Computed values

1. Rb2LiGdBr6 (Fm-3m): DFT-PBE theoretical energy band gap 2.10 eV
2. PbHfO4 (I41/a, #88): HSE06+D3 theoretical energy band gap 3.19 eV
3. MgAgAs (F-43m): HSEsol theoretical energy band gap 0.00 eV
4. Zr2I3Br (P21/m, #11): DFT-HSE06 theoretical energy band gap 0.55 eV
5. Li6Mg3Si2 (Pmm2): DFT-HSE06 theoretical energy band gap 0.00 eV
6. Na2LiAlF6 (Fm-3m, #225): GW (G₀W₀@r2SCAN) theoretical energy band gap 12.24 eV
7. Cs2SnI2Br4 (I4/mmm, #139): DFT-HSE06 theoretical energy band gap 1.55 eV; vs observed: Cs2SnI2Br4 (alloy, Fm-3m): band gap 1.63 eV (film, from diffuse reflectance spectra)
8. Cs2TcF7 (P4/nmm, #129): DFT-r2SCAN theoretical energy band gap 0.38 eV
9. LiHCl2 (Pnnm, #58): optB86b-vdW theoretical energy band gap 6.28 eV
10. YScS3 (Pnma, #62): r2SCAN+rVV10 theoretical energy band gap 1.06 eV
11. BeAl3B5 (P-62m, #189): DFT-PBE theoretical energy band gap 0.00 eV
12. RbCl (Pm-3m): r2SCAN+rVV10 theoretical energy band gap 5.86 eV; vs observed: RbCl (Fm-3m): band gap 8.3 eV